Computed values

Q: What does DFT-HSE06 give for Ti2Co2SnTe (P-4m2)?
A: The calculated min. direct gap is 1.32 eV.

Q: What does HSE06+D3 give for ordered ZnSn0.5Ge0.5P2 (I-4)?
A: The net magnetic moment μ is 0.00 μ_B/atom.

Task: estimate the DFT-HSE06 result for Lu4Pt3P4 (P-43m).
Answer: calculated bandgap energy 0.61 eV

Q: What does r2SCAN+rVV10 give for SrLa3Te4 (Pm-3m)?
A: The ωp,mid/ωp,max (principal values) is 1, the fraction of incident solar radiation absorbed by a flat surface is 59 %, the daylight transmittance at a film thickness of 200 nm is 8 %, the plasmonic FOM (−Re ε/Im ε) at 555 nm is 0.00, the optical reflectance for 555 nm light is 9 % and the ΔR between polarizations at 555 nm is 0 points.

Task: estimate the Boltzmann equation in r2SCAN+rVV10 result for CsAgSiTe3 (P222_1).
Answer: mean phonon Γ/ω (r2SCAN+vdW, 300 K) 16.1 %

Q: What does r2SCAN+U give for Mg2P2O7 (Fdd2) (spin-unpolarized)?
A: The volume is 10.9 Å³/atom.
As measured, Mg2P2O7 (P21/c) has a volume of 10.84 Å³/atom (diffraction).

Task: estimate the DFT-r2SCAN result for C49 TiSi2 (Cmcm).
Answer: 300 K resistivity of 8-nm-wide square nanowires from r2SCAN, corrected for spin-orbit interaction where applicable 32.0 μΩ cm, electron momentum relaxation time at 300 K (Drude model) 26.1 fs, phonon-limited resistivity at 77 K from the Ziman formula (r2SCAN, including any spin-orbit correction) 1.02 μΩ cm, r2SCAN plasma frequency 3.32 eV, r2SCAN phonon-limited temperature coefficient of resistivity α at 300 K with any correction for spin-orbit coupling 0.438 % per K and resistivity along the most resistive direction divided by that along the least resistive (r²SCAN, any spin-orbit correction included) 2.85
In experiments on TiSi2 (Fddd), the plasma energy is 4.2 eV (optical).

Task: estimate the DFT-r2SCAN result for Sr4LaPt2 (C2/c).
Answer: crystallographic density Dx 5.86 g/cm³ and cohesive energy 3.89 eV per atom

Task: estimate the B3LYP result for Cu3TaSe4 (P-43m).
Answer: electronic dielectric constant 5.37, lowest Γ-point optical vibrational wavenumber 69 cm-1 and frequency of the highest optical mode at the Γ point (LO–TO splitting included) 279 cm-1

Task: estimate the DD-r2SCANH with spin-orbit coupling result for Na3AgAu2Se3 (C2/m).
Answer: lowest direct band-to-band transition energy minus band gap in DD-r2SCANH 0.19 eV

Q: What does r2SCAN+D4 give for HfCl (P4/nmm)?
A: The net magnetic moment μ is 0.00 μ_B/atom.

Q: What does DFT-r2SCAN give for ordered HfSe0.25S0.75 (P-6m2)?
A: The bulk elastic modulus is 153 GPa.

Task: estimate the G₀W₀@r2SCAN (with r2SCAN's spin-orbit coupling added) result for Sn2SiS4 (P2_1).
Answer: calculated lowest direct energy gap at the G0W0 level including spin–orbit interaction 2.81 eV and calculated G0W0+SOC direct–fundamental gap difference 0.25 eV

Q: What does DFT-PBEsol give for LaAg4Cd7 (I4_1/a)?
A: The formation energy per atom is -0.17 eV per atom.

Task: estimate the spin-polarised G₀W₀@r2SCAN result for wolframite-type FeVO4 (P2/c) (start: r²SCAN).
Answer: E(lowest empty d) − E_CBM (G0W0, r2SCAN starting point) 0.00 eV

Task: estimate the DFT-r2SCAN result for Zn3BeS4 (I-42m) (temperature: 300).
Answer: phonon thermal conductivity κph in the direction where it is highest, from the Boltzmann equation with r2SCAN at 300 K 19.74 W/(m K), average lattice thermal conductivity κL at 300 K without isotope scattering (Boltzmann transport equation, r2SCAN) 20.14 W/(m K), four-phonon scattering fraction for heat-carrying modes at 300 K from the Boltzmann transport equation with r2SCAN 9.2 %, phonon mean free path at 50% cumulative lattice thermal conductivity at 300 K (BTE, r2SCAN) 242.7 nm, lattice contribution to the thermal conductivity along a at 300 K (Boltzmann transport, r2SCAN functional) 18.53 W/(m K) and κL along b at 300 K (r2SCAN, phonon BTE) 18.53 W/(m K)

Q: What does DFT-r2SCAN give for Ta3Rh3Sb4 (I-43d)?
A: The crystallographic density Dx is 11.70 g/cm³, the energy relative to the most stable decomposition products is 301 meV/atom and the cohesive energy is 5.25 eV per atom.

Task: estimate the DFT-r2SCAN result for VO2F (Cc).
Answer: crystallographic density Dx 3.49 g/cm³, energy relative to the most stable decomposition products 54 meV/atom and cohesive energy 5.40 eV per atom

Task: estimate the DFT-HSE06 result for In2Se3 (Cc).
Answer: calculated bandgap energy 1.40 eV
As measured, In2Se3 (α) has a band gap of 1.2 eV.

Task: estimate the DFT-r2SCAN result for filled skutterudite BaRu4P12.
Answer: bulk elastic modulus 164 GPa

Task: estimate the DD-RSH-CAM with spin-orbit coupling result for LiGa3As2Se2 (P-4m2).
Answer: calculated bandgap energy 1.96 eV

Task: estimate the r2SCANh result for CaBi4Nb2O11Te (Pmc21).
Answer: formation energy per atom -2.07 eV per atom

Task: estimate the DFT-r2SCAN result for HoTaC2 (R-3m) (remark: 4f moments left out).
Answer: net magnetic moment μ 0.00 μ_B/atom

Q: What does DFT-r2SCAN give for a TiMo2C2(10-12) slab (P-3m1)?
A: The surface energy is 2.36 J/m2.

Task: estimate the DFT-r2SCAN result for Ni2Cu2H3 (Cmmm).
Answer: crystallographic density Dx 8.13 g/cm³, energy relative to the most stable decomposition products 53 meV/atom and electronic DOS g(EF) 0.25 per eV per atom

Task: estimate the r2SCAN+U result for KCoMn2O6 (P-1).
Answer: net magnetic moment μ 0.00 μ_B/atom

Task: estimate the DFT-r2SCAN result for a LiGaSn2N4(114) slab (I-42m) (remark: may be polar).
Answer: surface energy 2.00 J/m2

Task: estimate the r2SCAN+U result for Mn3O5 (C2/c) (remark: the magnetic order is undecided).
Answer: highest magnetic moment on any atom 3.34 μ_B, saturation magnetic polarisation Js 1.57 T and Fermi-level spin polarization magnitude 100 %

Task: estimate the strained cells' stresses (r2SCAN) result for (Se4S2)(Se6)2 (P-1).
Answer: P-wave modulus M as provided to AMSET 16 GPa

Q: What does DFT-r2SCAN give for ZnSn3O7 (Pmn2_1) (temperature: 300)?
A: The phonon thermal conductivity κph in the direction where it is highest, from the Boltzmann equation with r2SCAN at 300 K is 30.13 W/(m K), the average lattice thermal conductivity κL at 300 K without isotope scattering (Boltzmann transport equation, r2SCAN) is 18.94 W/(m K), the four-phonon scattering fraction for heat-carrying modes at 300 K from the Boltzmann transport equation with r2SCAN is 4.0 %, the phonon mean free path at 50% cumulative lattice thermal conductivity at 300 K (BTE, r2SCAN) is 82.6 nm, the lattice contribution to the thermal conductivity along a at 300 K (Boltzmann transport, r2SCAN functional) is 30.13 W/(m K) and the κL along b at 300 K (r2SCAN, phonon BTE) is 9.60 W/(m K).

Task: estimate the r2SCAN with the coupling to phonons result for Ti2NbC2 (C2/c).
Answer: Sommerfeld constant from r2SCAN with any spin-orbit coupling correction included 7.22 mJ/(mol K²)

Task: estimate the DFT-r2SCAN result for ordered Cd0.25Zn0.75Te (I-42m).
Answer: formation energy per atom -0.56 eV per atom